{"formula": "NaGeAs", "sg": "P63mc", "xc": "revTPSS", "calculated Eg^dir [eV]": 0.895}
{"formula": "Li2CsP", "sg": "R-3m", "case": "cell parameters taken from CsLi2As", "xc": "GW (G0W0@r2SCAN)", "calculated Eg^dir [eV]": 1.808}
{"formula": "Sr2PdSe", "sg": "R-3m", "case": "on the lattice of Ba2PdSe", "xc": "LMBJ", "calculated Eg^dir [eV]": 0.809}
{"formula": "InAlSb2", "sg": "P-4m2", "case": "-1.6% biaxial strain in the (001) plane", "xc": "r²SCAN", "calculated Eg^dir [eV]": 0.938}
{"formula": "Bi2Sn2STe4", "sg": "R3m", "case": "cell parameters taken from Ge2Bi2STe4", "xc": "MN15", "calculated Eg^dir [eV]": 1.521}
{"formula": "ordered In0.4Ga0.2Al0.4As", "sg": "I-4m2", "xc": "TPSSh", "calculated Eg^dir [eV]": 1.231}
{"formula": "ordered Ba0.75Ca0.25Se", "sg": "P4/mmm", "case": "-1.5% [110] uniaxial strain", "xc": "RS-DDH", "calculated Eg^dir [eV]": 3.123}
{"formula": "CuInGeS4", "sg": "I-4", "case": "+3% biaxial strain in the (100) plane, other dimensions held", "xc": "DD-RSH-CAM", "calculated Eg^dir [eV]": 2.767}
{"formula": "ordered PbCdS1.5Te0.5", "sg": "Pm", "case": "+3% [010] uniaxial strain", "xc": "HISS", "calculated Eg^dir [eV]": 2.471, "ΔE vs. the undeformed cell [meV atom⁻¹]": 3.141, "applied uniaxial stress (σ > 0 for tension) [GPa]": 1.097}
{"formula": "β-silver cadmium iodide", "sg": "I-42m", "xc": "LDA", "calculated Eg^dir [eV]": 1.548}
{"formula": "4H-zinc sulphide", "sg": "P63mc", "case": "under 5 GPa pressure", "lab value": "ZnS (4H, P63mc) at ambient pressure: band gap 3.85 eV", "xc": "vdW-DF2", "calculated Eg^dir [eV]": 1.915}
{"formula": "ordered In0.5Al0.5N", "sg": "Pmm2", "lab value": "In0.5Al0.5N (alloy, wurtzite, P63mc): optical gap 2.56 eV (film, sputtered on sapphire, degenerate n-type 10^20-10^21 cm-3, Burstein-Moss shifted)", "xc": "GGA-PBEsol", "calculated Eg^dir [eV]": 0.903}
{"formula": "ordered Cd0.5Hg0.25Zn0.25Se", "sg": "Amm2", "xc": "PBEsol0", "calculated Eg^dir [eV]": 1.633}
{"formula": "Sr3La4O9", "sg": "R3", "xc": "TASK", "calculated Eg^dir [eV]": 5.426}
{"formula": "cubic BAs", "sg": "F-43m", "case": "+1% biaxial strain in the (110) plane", "lab value": "unstrained BAs (F-43m): smallest direct gap 4.12 eV (298 K, ellipsometry)", "xc": "DD-r2SCANH", "calculated Eg^dir [eV]": 3.784}
{"formula": "Be2HgZnSe4", "sg": "Cm", "xc": "HSE", "calculated Eg^dir [eV]": 2.058}
{"formula": "Mg7Se2Te5", "sg": "R3m", "case": "+5.4% shear, axes [11-20] and [0001]", "xc": "HSE", "calculated Eg^dir [eV]": 2.651, "ΔE vs. the undeformed cell [meV atom⁻¹]": 3.532, "stress in shear [GPa]": 0.665}
{"formula": "InGa3P2Sb2", "sg": "P-4m2", "xc": "HSE12", "calculated Eg^dir [eV]": 0.924}
{"formula": "rock-salt magnesium selenide", "lab value": "MgSe (zincblende, F-43m): band gap 4.0 eV", "xc": "LDA", "calculated Eg^dir [eV]": 2.304}
{"formula": "MgTe", "sg": "Fm-3m", "lab value": "MgTe (F-43m): band gap 3.5 eV (quoted in the Experimental column of Table 1)", "xc": "r²SCAN", "calculated Eg^dir [eV]": 2.830}
{"formula": "AlGaBaSe4", "sg": "P4/nbm", "case": "+0.75% equibiaxial strain in (001)", "xc": "rev-vdW-DF2", "calculated Eg^dir [eV]": 1.994}
{"formula": "K5PS", "sg": "P4/mmm", "xc": "GW (G0W0@r2SCAN)", "calculated Eg^dir [eV]": 1.686}
{"formula": "ferroelectric LiNbO3", "sg": "R3c", "case": "-0.5% biaxial strain in the (0001) plane", "lab value": "unstrained LiNbO3 (R3c): smallest direct gap 3.9 eV (single crystal, 298 K, direct transition)", "xc": "GGA-PBEsol", "calculated Eg^dir [eV]": 3.512}
{"formula": "RbIrS2", "sg": "R3m", "case": "on the lattice of CsIrS2", "xc": "optB88-vdW", "calculated Eg^dir [eV]": 1.240}
{"formula": "SnLiAs", "sg": "P3m1", "case": "cell parameters taken from LiSnP", "xc": "HSE", "calculated Eg^dir [eV]": 2.246}
{"formula": "ordered BeCd0.5Zn0.5TeSe", "sg": "Pmm2", "xc": "r²SCAN", "calculated Eg^dir [eV]": 1.723}
{"formula": "tetragonal lead monoxide", "case": "-1.5% equibiaxial strain in (110)", "lab value": "unstrained PbO (P4/nmm): smallest direct gap 2.84 eV (300 K, optical absorption)", "xc": "r2SCAN+rVV10", "calculated Eg^dir [eV]": 2.484}
{"formula": "SnPbS2", "sg": "Pm", "xc": "optB88-vdW", "remark": "doubtful: the cells may differ in a second way, such as a distortion that only some of them made, so their differences needn't come from the stated change", "calculated Eg^dir [eV]": 1.066}
{"formula": "Ca2Si (dicalcium silicide)", "sg": "Fm-3m", "case": "uniaxial ε_[001] = +4.5%, ε⊥ = 0", "lab value": "unstrained Ca2Si (Pnma): band gap 0.9 eV (298 K, from conductivity slope or optical absorption edge, not stated which)", "xc": "HSE", "calculated Eg^dir [eV]": 0.976}
{"formula": "2H-tin(IV) sulfide", "sg": "P-3m1", "case": "under 1.5 GPa pressure", "lab value": "SnS2 (CdI2 type (C6), P-3m1) at ambient pressure: smallest direct gap 2.88 eV (direct transition, optical absorption)", "xc": "rev-vdW-DF2", "calculated Eg^dir [eV]": 1.444}
{"formula": "Al2GaAs2Sb", "sg": "I-4m2", "xc": "HSE", "calculated Eg^dir [eV]": 1.703}
{"formula": "ordered MgGe0.5Si0.5Sb2", "sg": "I-4", "xc": "evGW@r2SCAN", "calculated Eg^dir [eV]": 1.584}